Calculated properties

TlSbBr₄ [P2/c, No. 13] by DFT (PBE) -> E_f -0.71 eV/atom
ScSbO4 [P21/c] by DFT (PBE) -> atomic volume 12.2 Å3/atom
BaF₂ [Cmc2₁, No. 36] by HSE06 hybrid DFT -> calculated Eg^dir 8.55 eV [observed: BaF2 (Fm-3m): smallest direct gap 11.0 eV (far-UV reflectance)]
Li₂AuP [Cmcm, No. 63] by HSEsol -> theoretical density 6.17 g/cc, formation energy with respect to competing phases 23 meV atom⁻¹
Au₂SnBi [P-6m2, No. 187] by r2SCAN meta-GGA -> elastic shear modulus 16 GPa, tensile modulus 44 GPa
NaSnCl₃ [Imm2, No. 44] by r2SCAN+rVV10 -> magnetization M 0.00 μB per atom
SrCl₂·2H₂O [C2/c, No. 15] by r2SCAN+D3 -> E_f -1.72 eV/atom [observed: formation enthalpy -1438 kJ/mol for SrCl2(H2O)2 (298 K)]
BaSr₂S₃ [P6₃/mmc, No. 194] by r2SCAN+rVV10 -> calculated energy gap 2.58 eV